Calculated properties

We ran DFT-r2SCAN on TiP-type HfAs in P6<sub>3</sub>/mmc and found that its lattice constant a is 3.787 Å, its lattice constant c is 12.67 Å, its density is 10.69 g/cm³, its mean distance to the nearest neighbour is 2.672 Å, its shortest distance from As to its first shell of neighbours is 2.642 Å and its longest distance from As to its first shell of neighbours is 2.760 Å. As measured, HfAs (P63/mmc) has a = 3.765, c = 12.672 Å (powder X-ray diffraction). We ran DFT-r2SCAN on Zn<sub>3</sub>Au<sub>2</sub>Sc<sub>2</sub> in C2/m (-1.2% equibiaxial strain in (100)) and found that its lattice constant a is 9.609 Å, its lattice constant b is 4.291 Å, its lattice constant c is 6.300 Å, its density is 9.249 g/cm³, its mean distance to the nearest neighbour is 2.620 Å and its shortest distance from Zn to its first shell of neighbours is 2.450 Å. When Ni<sub>2</sub>Mg<sub>2</sub>Si<sub>3</sub> in C2/m (under 2 GPa) is calculated with DFT-r2SCAN, the lattice constant a is 9.118 Å, the lattice constant b is 3.754 Å, the lattice constant c is 6.247 Å, the density is 4.349 g/cm³, the mean distance to the nearest neighbour is 2.364 Å and the shortest distance from Si to its first shell of neighbours is 2.288 Å. When Mg3Y3PtCu2 in P-62m (at 8 GPa) is calculated with DFT-r2SCAN, the lattice constant a is 7.119 Å, the lattice constant c is 3.994 Å, the density is 6.270 g/cm³, the mean distance to the nearest neighbour is 2.764 Å, the shortest distance from Mg to its first shell of neighbours is 2.647 Å and the longest distance from Mg to its first shell of neighbours is 3.246 Å. When Al<sub>5</sub>PdFe<sub>4</sub> in P4/mmm is calculated with DFT-PBEsol, the lattice constant a is 2.884 Å, the lattice constant c is 14.40 Å, the density is 6.442 g/cm³ and the mean distance to the nearest neighbour is 2.471 Å. When Al<sub>4</sub>GaP<sub>2</sub>As<sub>3</sub> in R3m is calculated with DFT-HSE06, the lattice constant a is 3.953 Å, the lattice constant c is 48.42 Å, the density is 3.531 g/cm³, the mean distance to the nearest neighbour is 2.406 Å, the shortest distance from P to its first shell of neighbours is 2.370 Å and the longest distance from P to its first shell of neighbours is 2.401 Å. We ran r²SCAN+rVV10 on WMo<sub>3</sub>Te<sub>2</sub>S<sub>2</sub>Se<sub>4</sub> in Pm and found that its lattice constant a is 5.750 Å, its lattice constant b is 3.328 Å, its lattice constant c is 13.46 Å, its density is 7.138 g/cm³, its mean distance to the nearest neighbour is 2.522 Å and its β of the conventional cell is 90.02 °. We ran DFT-PBEsol on SnPt<sub>2</sub>U in P6<sub>3</sub>/mmc (+1.6% equibiaxial strain in (0001)) and found that its lattice constant a is 4.195 Å, its lattice constant c is 11.15 Å, its density is 14.59 g/cm³, its mean distance to the nearest neighbour is 2.770 Å, its shortest distance from Pt to its first shell of neighbours is 2.745 Å and its longest distance from Pt to its first shell of neighbours is 2.806 Å.